Calculated properties

formula & symmetry & case & expt. & method & remark & result \\
\hline
Hf2SnSiO8 & I-4m2 & -4.5% biaxial strain in the (110) plane, other dimensions held & - & r2SCAN & - & mean NN distance 1.784 Å; shortest Sn nearest-neighbour distance 1.858 Å; first-shell Sn bond distance (max.) 1.858 Å \\
rhombohedral LaAlO$_3$ & R$\bar{3}$c & +1.5% uniaxial deformation along [11$\bar{2}$0] & unstrained LaAlO3 (R-3c): band gap 5.6 eV (single crystal, optical measurement) & PBE0 & - & theoretical minimum direct energy gap 5.992 eV \\
ordered PbGe$_{0.5}$Sn$_{0.5}$ & R3m & - & - & PBE & - & elastic constant C$_{13}$ 25.27 GPa; elastic constant C$_{33}$ 55.55 GPa; elastic constant C$_{44}$ 11.25 GPa; Poisson's ratio (Voigt–Reuss–Hill average) 0.348; polycrystalline longitudinal elastic wave velocity v$_l$ 2.675 km s⁻¹; transverse elastic wave velocity in the polycrystal 1.292 km s⁻¹ \\
Bi$_2$FeAlO$_6$ & R3 & (0001) plane strained biaxially by +1% & - & MACE-MPA-0 (machine-learned potential) & not the ground state & mean atomic volume 12.5 Å^3/atom \\